Simulation summary

Crystal & Space group & Method & Result & lab value \\
\hline
manganese antimonate & #162 & r2SCAN & lattice parameter a 5.216 Å; unit-cell edge length c 4.639 Å; ρ_calc 5.992 g/cm3; average distance from each atom to its closest neighbor 2.022 Å; mean interatomic distance between antimony and its 6 nearest neighbouring atoms 1.994 Å & a = 5.207, c = 4.663 Å (298 K, diffraction) \\
TiMoSi & #69 & HSE06 & average DOS within approximately ±0.2 eV of the Fermi level 0.609 states/eV per atom & - \\